crystal; symmetry; system; method; remark; result; experimental value
Sr₂ZrHfO₆; Amm2; -; PBE; -; mean electron mass 0.59 electron masses; -
AgBiPCl; -; freestanding sheet, +1% biaxial strain in its plane; LDA; doubtful; work function 4.02 eV; -
Gd₃ZnC; Pm-3m; -; SevenNet-0 (machine-learned potential); -; "longitudinal speed of sound in a polycrystal 3.985 km/s; transverse speed of sound in a polycrystal 2.112 km/s; elastic Debye temperature 243.7 K"; -
dicesium trisulfide; Cmc2₁; -; PBEsol; -; volume 33.1 Å³ per atom; volume 34.21 Å³/atom (diffraction)
SiGe₅; I-4m2; at 1.5 GPa; LDA; without LO-TO splitting; top optical phonon 410 cm⁻¹; -
Ir₂Pd; I4/mmm; +1.6% biaxial strain in the (001) plane, other dimensions held; PBEsol; -; "density of states within about 0.2 eV of the Fermi level 1.299 states/eV per atom; mean Fermi velocity 4.022 10⁵ m/s; energy relative to the unstrained cell 15.16 meV/atom; mean in-plane stress, positive in tension 10.22 GPa"; -
ordered In₀.₅Al₀.₅N; R3m; at 6 GPa; PBEsol; -; volume 12.5 Å³ per atom; -
K₃Sb₂Cl₉; P321; +3% biaxial strain in the (0001) plane; r²SCAN; -; "hole mass (harmonic mean over directions) 0.780 m_e; energy relative to the unstrained cell 1.168 meV/atom; mean in-plane stress, positive in tension 0.296 GPa"; -